First-principles data

PBE+D3 gives Be [P63/mmc] (at 2.5 GPa) a lowest optical phonon frequency at Γ (imaginary shown as negative) of 487.3 cm-1. optB86b-vdW gives sodium zinc antimonide (NaZnSb) [No. 129] a mean density of states in a window of roughly ±0.2 eV centred on EF of 0.116 states/eV per atom. GGA-PBEsol predicts that AlIn₂N₃ [No. 164] has a bulk modulus B0 of 202 GPa. r2SCAN meta-GGA predicts that CaPd [No. 221] (on the lattice of CaCd) has a Debye temperature ΘD from the average sound velocity of 171.7 K. GGA-PBEsol predicts that CaPt5 [P6/mmm] (remark: doubtful) has a ρ(300 K) of 16.2 μΩ·cm. GGA-PBE predicts that MgSe₂Zn [No. 160] has a hole effective mass (harmonic mean over directions) of 0.323 m₀. HSE06@PBE gives BrKO₃ [No. 160] (+1.2% biaxial strain in the (0001) plane) a calculated electronic band gap of 5.07 eV. GGA-PBEsol predicts that NaLiCo2O4 [R-3m] (1 + 1 superlattice) has a volume per atom of 8.6 Å^3/atom. GGA-PBE gives Si2As2O [Cmc21] a lowest optical phonon frequency at Γ (imaginary shown as negative) of 72.45 cm-1. GGA-PBE gives C₂Hf₂NZr [No. 164] (on the lattice of Hf2TaC2N) a mean density of states in a window of roughly ±0.2 eV centred on EF of 0.163 states/eV per atom. GGA-PBEsol predicts that gallium arsenide (GaAs) (-4.5% biaxial strain in the (001) plane) has a calculated electronic band gap of 0.55 eV. When unstrained GaAs (cubic, F-43m) is measured, the band gap is 1.42 eV (direct). r2SCAN meta-GGA predicts that NaCl-type scandium phosphide has a λ of 0.107 and an electronic MFP λe (T = 300 K) of 32.46 nm. SevenNet-l3i5 (machine-learned potential) predicts that Hf₂N₄NbTi [No. 119] (remark: without LO-TO splitting) has a highest phonon wavenumber at q = 0 (without LO–TO splitting) of 516 cm-1. GGA-PBE predicts that LaPb₃ [No. 221] has a mean density of states in a window of roughly ±0.2 eV centred on EF of 0.693 states/eV per atom. PET-OMat-S+D3(BJ) (machine-learned potential) gives IPSr₂ [No. 166] a volume per atom of 33.5 Å^3/atom. GGA-PBEsol gives D022 vanadium trialuminide (remark: without LO-TO splitting) a highest phonon wavenumber at q = 0 (without LO–TO splitting) of 392 cm-1. GGA-PBE predicts that Ca₂NSbSr [No. 123] has a calculated electronic band gap of 0.24 eV. GGA-PBE predicts that CN₂Ta₂W [No. 187] has a mean density of states in a window of roughly ±0.2 eV centred on EF of 0.269 states/eV per atom. PET-MAD-S 1.6 (machine-learned potential) gives α-scandium a GH of 34.81 GPa, a VRH Young's modulus of 84.09 GPa, a C11 of 97.11 GPa, a C12 of 26.80 GPa, a C13 of 24.16 GPa and a C33 of 88.17 GPa. Experimentally, it has a shear modulus of 29.4 GPa (298 K), a Young's modulus of 74.4 GPa (α, 300 K), a C11 of 99.3 GPa (single crystal), a C12 of 45.7 GPa (α, close-packed hexagonal, single crystal, 300 K), a C13 of 29.4 GPa (single crystal) and a C33 of 105.1 GPa (α, close-packed hexagonal, single crystal, 300 K). GGA-PBEsol predicts that rock-salt titanium carbide (+2.4% biaxial strain in the (001) plane, other dimensions held) has a mean density of states in a window of roughly ±0.2 eV centred on EF of 0.155 states/eV per atom, a ⟨vF⟩ of 5.561 10⁵ m/s, an intraband plasma frequency ωp (isotropic average) of 3.497 eV, an intraband plasma energy for polarisation parallel to the basal plane of 3.529 eV, a Drude plasma frequency for light polarized along c of 3.432 eV and a direction-averaged ρλ of 24.54 10⁻¹⁶ Ω m². r2SCAN meta-GGA gives TaCoNiAl [P4mm] a ρ(300 K) of 17.8 μΩ·cm. GGA-PBEsol gives rock-salt strontium telluride (at 1 GPa) a conduction-band effective mass of 0.32 m₀. revPBE+D3(BJ) gives zinc oxide (ZnO) [No. 216] a calculated electronic band gap of 0.79 eV. As measured, it has a band gap of 3.27 eV (zinc blende). GGA-PBE gives marcasite-type iron diselenide a volume per atom of 16.6 Å^3/atom. When FeSe2 (Pnnm) is measured, the volume is 16.52 Å³/atom (198 K, diffraction).